Computed values

r2SCAN+rVV10 predicts that the (20-1) face of monoclinic Ag2HgGeSe2S2 in #5 (remark: perhaps lowered by a distortion) has a surface energy per unit area of 0.45 J/m^2. r2SCAN meta-GGA predicts that the (010) surface of Hf2TiC2 in C2/m (remark: on (010), next to Hf) has a ΔE‡_diss(H2O*, r²SCAN) of 0.04 eV and a r2SCAN saddle-point energy for H2O dissociation of -0.72 eV. r2SCAN+rVV10 gives hexagonal LiBaSb in #194 a formation energy per atom of -1.15 eV per atom. DFT (PBEsol) predicts that monoclinic Lu6Y6Ni2CuGa3Ge6 in #11 has a shear modulus of 47 GPa and a Young's modulus E of 119 GPa. HSE06 hybrid DFT predicts that monoclinic CaAl3BO7 in #14 has a formation energy per atom of -3.01 eV per atom. r2SCAN meta-GGA predicts that monoclinic NaMo2O5 in #12 has a mean atomic volume of 11.8 Å^3/atom. DD-r2SCANH with spin-orbit coupling gives RuTeSe in Pbca a bandgap difference (lowest direct − fundamental, DD-r2SCANH) of 0.09 eV. G₀W₀@HSE06 gives triclinic Ta2SiTe4 in #2 (start: HSE06) a min. E_g^dir (G0W0, HSE06 start) of 0.73 eV and an E_g^dir − E_g (HSE06+G0W0) of 0.43 eV. r2SCAN+rVV10 gives Ca5In2Sb6 in Pbam a calculated electronic band gap of 0.37 eV. Measurements on it find an optical gap of 0.64 eV (Ca5Ga2As6 type, optical absorption). r2SCAN meta-GGA gives cubic LuScCu4 in #216 a bulk elastic modulus of 111 GPa. r2SCAN+rVV10 predicts that tetragonal CsHf6GaSi9Te2 in #115 has a formation energy per atom of -0.70 eV per atom. r2SCAN+rVV10 gives orthorhombic RbKHg2F6 in #26 a shear modulus of 12 GPa and a Young's modulus E of 33 GPa. r2SCAN+rVV10 predicts that the (11-2) face of monoclinic Ag2CdSnSe3S in #8 has a surface energy per unit area of 0.48 J/m^2. r2SCAN meta-GGA predicts that monoclinic Ni3CoO6 in #7 has a bulk elastic modulus of 242 GPa. r2SCAN meta-GGA predicts that the (001) surface of Pd2AlSi in P21 has a surface energy per unit area of 1.17 J/m^2. r2SCAN meta-GGA gives tetragonal Ni2Sb in #129 a ρ of 9.26 g/cm^3, a cohesive energy per atom of 4.07 eV per atom and a density of states at the Fermi level of 0.688 per eV per atom. r2SCAN meta-GGA predicts that the (10-13) face of hexagonal Nb2Co3Ge in #194 has a surface energy per unit area of 2.38 J/m^2. r2SCAN meta-GGA gives monoclinic Gd3Bi3Cd2TeO13 in #12 (face: (1 0 0)) a γ_(100) for the most stable termination of 0.34 J/m^2. r2SCANh predicts that monoclinic CuZn23Mo7TcN32 in #8 (nonmagnetic calculation) has a mean atomic volume of 12.0 Å^3/atom. r2SCAN+rVV10 predicts that tetragonal Na3NbS4 in #114 has a mean atomic volume of 22.5 Å^3/atom. r2SCAN meta-GGA gives Ni3Pt13Cu2 in P-31m a shear modulus of 86 GPa and a Young's modulus E of 230 GPa. G0W0 with spin-orbit coupling predicts that cubic Cd3BeTe4 in #215 has a calculated electronic band gap of 2.12 eV. r2SCAN meta-GGA gives orthorhombic BaNi5Ga3 in #51 (face: (0 1 0)) a γ_(010) for the most stable termination of 0.15 J/m^2 and a WF of the (010) termination with the lowest surface energy of 2.25 eV. r2SCANh gives monoclinic Ca2ZnMn2(CN2)5 in #12 a mean atomic volume of 12.4 Å^3/atom. HSE06 hybrid DFT gives CuAlSn2P4 in I-4 a calculated minimum direct band gap of 1.47 eV and a calculated SOC-corrected band gap of 1.45 eV. r2SCAN meta-GGA predicts that a neutral Se vacancy in Sr2Mg2As2Se in R-3m (Se-rich) has an E_form of 5.15 eV. r2SCAN meta-GGA gives NaTaN2 in P-62m a calculated electronic band gap of 2.80 eV. r2SCAN+D4 gives La5Au2Bi3Sb2 in I4/mmm a ρ of 8.46 g/cm^3, an E_hull (compound itself excluded from the hull) of 95 meV per atom and a density of states at the Fermi level of 0.31 per eV per atom. r2SCAN meta-GGA predicts that the (011) surface of SrLaMgTaO6 in P21 has a surface energy per unit area of 1.45 J/m^2. r2SCAN meta-GGA predicts that hexagonal W7N8 in #194 has a magnetic moment per atom of 0.00 μB per atom. a hybrid's calculation of manganese's light (HSE06 ΔSCF on r2SCAN+U's structure, scaled to measurement) predicts that warwickite MgScO(BO3) has a luminescence energy of divalent manganese of 1.76 eV. r2SCAN meta-GGA predicts that hexagonal CeNiZn in #189 has a magnetic moment per atom of 0.15 μB per atom.